Simulation summary

Calculations on CoZr15O32 (space group P1) with PBE0 yield a volume of 11.1 Å³ per atom.
As measured, MgCr2O4 (Fd-3m) has a bulk modulus of 189 GPa (spinel). Calculations on MgCr2O4 (space group Fd-3m) with DFT-r2SCAN yield a bulk modulus of 188 GPa.
Calculations on FeRhSb6 (space group C2/m, #12) with r²SCAN+rVV10 yield a density of 7.55 g/cm³, an energy above competing phases of 23 meV/atom, a cohesive energy of 3.64 eV/atom and a states at Fermi level of 0.05 per eV per atom.
Calculations on Sc3IrSi3 (space group Pnma) with DFT-r2SCAN yield a bulk modulus of 135 GPa.